Fe6InGe (P4/mmm) / HSE06 (remark: doubtful: it relaxed to a cell whose proportions differ from the given one's by over 8%) / calculated band gap 0.00 eV
beta-TeO2 (Pbca), -0.8% uniaxial strain along [001] / DD-r2SCANH / calculated band gap 4.08 eV; vs measured: unstrained TeO2 (Pbca): optical gap 3.7 eV (optical absorption)
SnSi$_{3}$O$_{6}$ (R$\bar{3}$) / vdW-DF-cx (remark: doubtful: it includes the strain energy of another functional's geometry) / formation energy from the elements -1.67 eV/atom
stannite Cu$_{2}$HgSiTe$_{4}$ (I$\bar{4}$2m), +2% axial strain along [100] at fixed cross-section / r2SCAN50 / calculated band gap 2.87 eV